Calculated properties

r2SCAN+rVV10 run on B2O3 (space group Cc) finished: bulk modulus K = 57 GPa; vs measured: B2O3 (amorphous): bulk modulus = 12.1 GPa (293 K)
r2SCAN+U run on Na₂MnCl₄ (space group Pbam) finished: cell volume per atom = 23 Å^3/atom; vs measured: volume = 22.66 Å³/atom (diffraction)
r²SCAN run on LaAgOS (space group P4/nmm) finished: density ρ = 6.50 g cm⁻³, decomposition energy (negative if stable) = -16 meV atom⁻¹, cohesive energy E_c = 5.37 eV/atom; vs measured: density = 6.3 g/cm³ (directly measured, not from X-ray cell, measured density)
r2SCAN linear response run on CsMnBr₄ (space group R3̄), transition: Curie finished: Curie-Weiss temperature from linear response = 398 K, linear-response magnon bandwidth W = 103 meV, magnon stiffness (linear response) = 247 meV Å²
r2SCAN+rVV10 run on CsNa3O2 (space group P-3m1) finished: formation energy per atom = -1.3 eV/atom
PBE run on UTc₂Al (space group Fm3̄m) finished: magnetic moment = 0.0 μ_B/atom
r²SCAN run on Li₂ScVSn₂ (space group P3̄m1) finished: density ρ = 5.17 g cm⁻³, cohesive energy E_c = 3.48 eV/atom, DOS at E_F = 0.29 per eV per atom
PBE run on Mg₄OTe₃ (space group P4̄3m) finished: cell volume per atom = 42 Å^3/atom
r2SCAN+rVV10 run on CsHo₃Te₅ (space group Pnma) (remark: 4f moments left out) finished: magnetic moment = 0.0 μ_B/atom
r²SCAN run on MnReO₄ (space group P1̄) finished: formation energy per atom = -1.8 eV/atom
r²SCAN run on Ti3Ta6C7Br2 (space group P3m1) finished: cell volume per atom = 13 Å^3/atom
r²SCAN run on Cs₂PbI₂Cl₂ (space group I4/mmm) finished: formation energy per atom = -1.7 eV/atom
r²SCAN run on Tl₃Zn₂F₇ (space group R3m) finished: magnetic moment = 0.0 μ_B/atom
r²SCAN run on Li₂Pd₃O₇ (space group C2/m) finished: formation energy per atom = -0.9 eV/atom
r2SCAN+rVV10 run on Be3HCl5 (space group Cc) finished: formation energy per atom = -1.4 eV/atom
r2SCAN+U run on Ca₃WO₆ (space group R3) finished: cell volume per atom = 13 Å^3/atom; vs measured: Ca3WO6 (P21/c): volume = 12.91 Å³/atom (diffraction)
r²SCAN run on MgCoRh₂ (space group Fm3̄m) finished: maximum local magnetic moment = 2.44 Bohr magnetons, saturation magnetization = 0.81 T, abs((N_↑ − N_↓)/(N_↑ + N_↓)) at E_F = 81 %, ferromagnetic stabilization energy relative to the lowest competing magnetic order = 60 meV per magnetic atom
r²SCAN run on AgCl (space group P3m1) finished: formation energy per atom = -0.6 eV/atom; vs measured: AgCl (Fm-3m): formation enthalpy = -127 kJ/mol, or -0.6581 eV/atom (298.15 K)
HSE06 run on TlInP₂Se₆ (space group P1̄) finished: calculated electronic band gap = 2.2 eV
r²SCAN run on HgTa₂O₆ (space group R32) finished: density ρ = 9.28 g cm⁻³, cohesive energy E_c = 6.18 eV/atom
PBE run on NdNiSb (space group P63/mmc) (remark: 4f moments left out) finished: magnetic moment = 0.0 μ_B/atom
r²SCAN run on Pa2O5 (space group I4/m) finished: formation energy per atom = -3.9 eV/atom
r²SCAN run on CaRuO3 (space group Pnma) finished: maximum local magnetic moment = 1.14 Bohr magnetons, saturation magnetization = 0.41 T, abs((N_↑ − N_↓)/(N_↑ + N_↓)) at E_F = 100 %, ferromagnetic stabilization energy relative to the lowest competing magnetic order = 16.1 meV per magnetic atom
r²SCAN run on Eu₂MgF₆ (space group P3̄) (remark: the magnetic order is undecided) finished: magnetic moment = 1.6 μ_B/atom
PBE run on Sc₂Te (space group P3̄m1) finished: formation energy per atom = -0.6 eV/atom
r2SCAN+rVV10 run on LiYbAs (space group Pnma) finished: cell volume per atom = 20 Å^3/atom
r²SCAN run on TlFeO3 (space group Pnma) finished: formation energy per atom = -1.2 eV/atom
r²SCAN run on Co₈H (space group R3̄m) finished: magnetic moment = 0.0 μ_B/atom
r²SCAN run on ZrMn (space group P4/mmm) (remark: the magnetic order is undecided) finished: magnetic moment = 0.0 μ_B/atom
HSEsol run on Cs₂Pt₃Se₅ (space group R3̄m) finished: magnetic moment = 0.0 μ_B/atom
r2SCAN+U run on YFeSbO6 (space group P312) finished: shear elastic modulus = 69 GPa, Young modulus = 179 GPa
PBEsol, quasi-harmonic to first order run on Hf₂NbB₄N (space group P6₃/mmc) finished: direction-averaged linear CTE at room temperature from PBEsol = 5.4 ×10⁻⁶ K⁻¹, linear thermal expansivity α averaged from 300 K to 1000 K using the PBEsol functional = 6.9 ×10⁻⁶ K⁻¹, average Grüneisen parameter at room temperature (PBEsol) = 1.57